Calculated properties

Within PBEsol, InNiRhSc (F-43m) (remark: without LO-TO splitting) is found to have a highest optical phonon frequency at Γ of 237 1/cm.

cubic spinel CdIn2O4 (biaxially strained by +2% in the (110) plane) was studied in r²SCAN (remark: without LO-TO splitting), where its highest optical phonon frequency at Γ equals 583 1/cm.

InPd (Pm-3m) (+1.6% [110] uniaxial strain) was studied in LDA (remark: without LO-TO splitting), where its highest optical phonon frequency at Γ equals 157 1/cm.

wolframite-type InO4V (biaxially strained by -1.5% in the (001) plane) was studied in r²SCAN (remark: without LO-TO splitting), where its highest optical phonon frequency at Γ equals 846 1/cm. Experimentally, unstrained InO4V (Cmcm) has a highest zone-centre phonon of 918 cm⁻¹ (Raman).

GeNi2Zn2 (P-3m1) was studied in r²SCAN (remark: without LO-TO splitting), where its highest optical phonon frequency at Γ equals 271 1/cm.

CoGaPtTi (I-4m2) (at 2 GPa) was studied in PBEsol (remark: without LO-TO splitting), where its highest optical phonon frequency at Γ equals 292 1/cm.

Within r²SCAN, As4Ca2In2Sr (C2/m) (remark: without LO-TO splitting) is found to have a highest optical phonon frequency at Γ of 225 1/cm.

MgHfNi2 (Fm-3m) was studied in PBEsol (remark: without LO-TO splitting), where its highest optical phonon frequency at Γ equals 303 1/cm.